DFT results

r²SCAN gives Heusler MnCo2Si a ΔE_f of -0.5 eV atom⁻¹. As measured, it has a formation enthalpy of -0.439 eV per atom (at 298 K, by direct synthesis calorimetry).
LDA predicts that CoPt4 intermetallic (space group I4/mmm) (+1.6% biaxial strain in the (001) plane) (remark: doubtful) has a strain energy E_s of 7.504 meV/atom.
CHGNet 0.3.0 (machine-learned potential) predicts that C2 Mo2 N3 Ti3 (space group R3m) (at 5 GPa) has a mean atomic volume of 10 Å3/atom.
OFR2 predicts that Y3ScGa2Se6 (yttrium scandium gallium selenide) (space group Cm) (+1.6% biaxial strain in the (100) plane) has a N(E) within ~0.4 eV of E_F of 0.481 states/eV per atom.
HSE predicts that C2 Si3 (space group Imma) has a N(E) within ~0.2 eV of E_F of 0.116 states/eV per atom.
PET-OMat-S (machine-learned potential) predicts that Al5 As7 Ga3 P1 (space group R3m) (at 1.5 GPa) has a mean atomic volume of 23 Å3/atom.
GGA-PBEsol predicts that Al4 As1 Ga3 P6 (space group R3m) has a harmonic mean of the directional hole effective masses of 0.270 m_e.
GGA-PBEsol predicts that MnCo3Pd intermetallic (space group Imm2) (-2.4% biaxial strain in the (010) plane) (remark: doubtful) has a N(E) within ~0.2 eV of E_F of 1.300 states/eV per atom, an electron spin polarization in an energy window around E_F of -26.06 %, a highest spin moment of any atom of 1.459 μB, a strain energy E_s of 12.64 meV/atom and an average of the two in-plane principal stresses (tension taken as positive) of -7.753 GPa.
r²SCAN predicts that Y4C3 (space group I-43d) (at 3 GPa) has an electron band mass of 0.19 m_e.
sX-LDA predicts that BaSrO4 (barium strontium oxide) (space group C2/m) (at 16 GPa) has a strong-absorption edge at α = 10 × 10⁴ cm⁻¹ of 7.978 eV, an optical reflectance for 589 nm light of 9.904 %, an index of refraction n for 589 nm light of 1.918, an Im(ñ) at 589 nm of 0.000, an index of refraction n for 193 nm light of 2.132 and an Im(ñ) at 193 nm of 0.043.
r2SCAN+rVV10 predicts that Ge5 Se6 (space group R-3m) (on the lattice of Ge5Te6) has a N(E) within ~0.4 eV of E_F of 0.417 states/eV per atom.
r²SCAN gives ScAl2Ga2N5 (scandium aluminum gallium nitride) (space group C2) a ΔE relative to the Imm2 ordered structure (40% unlike pairs) of 3.538 meV/atom.
GGA-PBEsol predicts that Rh5Al3 intermetallic (space group Cmmm) (+1% biaxial strain in the (010) plane) has a mean atomic volume of 14 Å3/atom.
GGA-PBEsol gives Tl3WO3F3 (space group R3) (at 4 GPa) an electron band mass of 0.66 m_e.
GW (G0W0@HSE06) predicts that C1 O2 (space group Pbcn) (at 1.5 GPa) has a calculated E_g (direct) of 10.90 eV.
PET-MAD-S 1.6+D3(BJ) (machine-learned potential) gives B3 In1 N4 (space group Imm2) a mean atomic volume of 12 Å3/atom.
r2SCAN+rVV10 gives NbWMoS6 (niobium tungsten molybdenum sulfide) (space group P3m1) a N(E) within ~0.2 eV of E_F of 0.291 states/eV per atom, a Voigt–Reuss–Hill shear modulus of 37.99 GPa, an E_VRH of 93.57 GPa, a single-crystal elastic constant C11 of 225.0 GPa, a single-crystal elastic constant C12 of 65.79 GPa and a single-crystal elastic constant C13 of 11.74 GPa.
PBEsol+U predicts that SrTiO3 (strontium titanium oxide) (space group R3m) (remark: doubtful) has a mean atomic volume of 12 Å3/atom. Experimentally, SrTiO3 (Pm-3m) has a volume of 11.91 Å³/atom (diffraction).
PET-OMat-S (machine-learned potential) gives Cs2AuAs (cesium gold arsenide) (space group Cmcm) (remark: without LO-TO splitting) a highest Γ-point phonon frequency of 189 cm^-1.
HSE predicts that Ba2Cu4Sn3Bi intermetallic (space group P-4m2) (+2% biaxial strain in the (100) plane) has a calculated band-gap energy of 0.0 eV.
MS-PBEl gives LaCuF6 (lanthanum copper fluoride) (space group R-3m) (remark: doubtful: it includes the strain energy of another functional's geometry) a ΔE_f of -2.6 eV atom⁻¹.
r²SCAN predicts that TiSn3S8 (space group R-3m) (-1% biaxial strain in the (11-20) plane) has a mean atomic volume of 23 Å3/atom.
r²SCAN predicts that paramelaconite (Cu4O3) (+1.5% uniaxial strain along [100]) has a net spin moment of 0.3 μB/atom.
r2SCAN+D3(BJ) gives sudovikovite (PtSe2) a mean atomic volume of 21 Å3/atom. Experimentally, PtSe2 (P-3m1) has a volume of 20.18 Å³/atom (diffraction).